crystal & space group & system & measured & theory & remark & result \\
\hline
KNaH$_4$N$_2$ & Pm & - & - & PET-OMAD-S (machine-learned potential) & - & highest zone-centre vibration of the computed cell 3374 cm⁻¹ \\
Y$_6$C$_3$Se$_2$S & C2/m & +0.5% (001) biaxial strain & - & r2SCAN & - & longest distance from Se to its first shell of neighbours 2.910 Å; strain normal to the (001) plane -0.270 % \\
Ti$_2$AlN MAX phase & - & - & - & r2SCAN+rVV10 & - & formation energy -1.3 eV/atom \\
SrAg$_2$Zn$_2$ & I4/mmm & - & - & SevenNet-l3i5 (machine-learned potential) & doubtful: it relaxed to a cell whose proportions differ from the given one's by over 8% & shear modulus (Hill average) 12.72 GPa; Young's modulus (Hill average) 35.39 GPa; elastic constant C11 63.48 GPa; elastic constant C12 42.60 GPa; elastic constant C13 53.30 GPa; elastic constant C33 75.03 GPa \\
AlPS$_2$Se$_2$ & P1 & - & - & HSE06 & - & calculated band gap 2.8 eV \\
η-AuSn$_4$ & Ccce & -1.5% [100] uniaxial strain & unstrained AuSn4 (Aea2): volume 24.84 Å³/atom (diffraction) & MACE-MPA-0 (machine-learned potential) & - & volume 26 Å³/atom \\
CdI2-type HfS$_2$ & - & - & - & PET-OMat-S+D3(BJ) (machine-learned potential) & - & volume 21 Å³/atom \\
Nb$_3$S$_2$ & I4/mmm & - & - & HSE06+D3(BJ) & - & formation energy -1.0 eV/atom \\
YGeBi & Cmcm & - & - & HSEsol & - & volume 25 Å³/atom \\
Ba$_2$MgCaSe$_4$ & P2/m & - & - & r2SCAN+D3(BJ) & doubtful: it includes the strain energy of another functional's geometry & formation energy -2.1 eV/atom \\
ScSb3STe5 & Pm & - & - & r2SCAN+D3(BJ) & - & volume 31 Å³/atom \\
LaYPt2 & Amm2 & - & - & r2SCAN & - & longest distance from Y to its first shell of neighbours 3.089 Å \\